According to HSE06 hybrid DFT, cubic BiAgSr2 (Fm-3m) (remark: doubtful: it includes the strain energy of another functional's geometry) has a formation energy of -0.70 eV/atom.
At the HSE06+D3 level, triclinic C3H5N9 (P-1) (P = 3 GPa) shows a volume of 8.5 Å³/atom. In the lab, C3H5N9 (P-1) at ambient pressure shows a volume of 9.92 Å³/atom (150 K, diffraction).
According to HSE06 hybrid DFT, orthorhombic Ti5C2N3 (Immm) (under biaxial strain of -3% in the (001) plane) has a calculated band gap of 0.00 eV.
According to GGA-PBEsol, Cd2STe (R3m) (remark: without LO-TO splitting) has a highest zone-center phonon frequency of 258 cm-1.
At the r2SCAN meta-GGA level, monoclinic GaMgSiN3 (Cc) (under biaxial strain of +2% in the (001) plane) shows a hole mass (harmonic mean over directions) of 1.295 m_e, an energy relative to the unstrained cell of 10.53 meV/atom and a mean in-plane stress, positive in tension of 7.762 GPa.
At the r2SCAN meta-GGA level, Ta3CoBi (P21/m) shows a density of states within about 0.2 eV of the Fermi level of 0.598 states/eV per atom.
According to GGA-PBEsol, rhombohedral Pb2NaLiCl6 (R3) (ordered R3 structure with 38% unlike-atom pairs) has a volume of 26.4 Å³/atom.
According to HSE06 hybrid DFT, orthorhombic NiMg2CaSe4 (Fmmm) has a density of 4.566 g/cm³, a mean distance to the nearest neighbour of 2.630 Å, a lattice constant a of 7.894 Å, a lattice constant b of 7.891 Å, a lattice constant c of 10.82 Å and a mean distance from the Ni site to its 6 nearest neighbours of 2.686 Å.
At the GGA-PBEsol level, layered double perovskite Bi2CdCs4Cl12 shows a volume of 32.0 Å³/atom.
At the TASK level, trigonal GeAs4S7 (P-3m1) shows a hole mass (harmonic mean over directions) of 0.811 m_e.
At the v2-sregTM level, orthorhombic Ga4CuMnSc2 (Amm2) shows a net magnetic moment of 0.32 μB/atom.
According to GGA-PBEsol, orthorhombic SiO2 (P212121) (under biaxial strain of +1% in the (001) plane) has a hole mass (harmonic mean over directions) of 1.728 m_e, an energy relative to the unstrained cell of -0.031 meV/atom and a mean in-plane stress, positive in tension of 0.382 GPa.